Calculated properties

InGa3N4 (R3m, #160)
functional: LAK
calculated band gap: 1.3 eV
expt.: In0.25Ga0.75N (alloy, wurtzite, P63mc): band gap 2.71 eV (film, spectroscopic ellipsometry)

K3BP2 (C2/c, #15)
functional: PBEsol
calculated band gap: 1.7 eV

Li2CdI4 (C2/m)
functional: LC-ωPBE
calculated band gap: 8.1 eV

Hf2TaSe4Te2 (P3m1, #156)
functional: r²SCAN+D3(BJ)-ATM
calculated band gap: 0.0 eV

Ti2SnPtSe8 (P2/m, #10)
functional: HSE06+D3(BJ)
calculated band gap: 0.0 eV

YTl2BiSe3S (Pm, #6)
functional: GW (G0W0 from PBEsol)
calculated band gap: 1.1 eV

YNi (P21/m, #11)
functional: HSE06
remark: doubtful: it relaxed to a cell whose proportions differ from the given one's by over 8%
calculated band gap: 0.0 eV

MnFe3 (Pm-3m)
functional: GW (G0W0 from PBEsol)
remark: doubtful
calculated band gap: 0.0 eV

geikielite (magnesium titanate)
functional: HSE06
calculated band gap: 5.4 eV
expt.: band gap 3.7 eV (298 K)

cuprite (cuprous oxide), at 8 GPa
functional: HISS
calculated band gap: 2.8 eV
expt.: Cu2O (Pn-3m) at ambient pressure: band gap 2.1 eV (298 K)

AuPd2In3 (P4/mmm, #123)
functional: WC
calculated band gap: 0.0 eV

MgSe (Cmc21)
functional: r2SCAN
calculated band gap: 3.4 eV
expt.: MgSe (zincblende, F-43m): band gap 4.0 eV

cubic aluminum antimonide
functional: DD-RSH-CAM
calculated band gap: 1.7 eV
expt.: band gap 1.6 eV (sphalerite, 298 K)

Ga3AlN3Sb (Cm, #8), in the In3AlN3Sb lattice
functional: HSE06
calculated band gap: 0.3 eV

NiAg2In (I4/mmm)
functional: HSE06
calculated band gap: 0.0 eV

Li3MoO3F3 (R3, #146), +2% biaxial strain parallel to (0001)
functional: HSE06
calculated band gap: 5.6 eV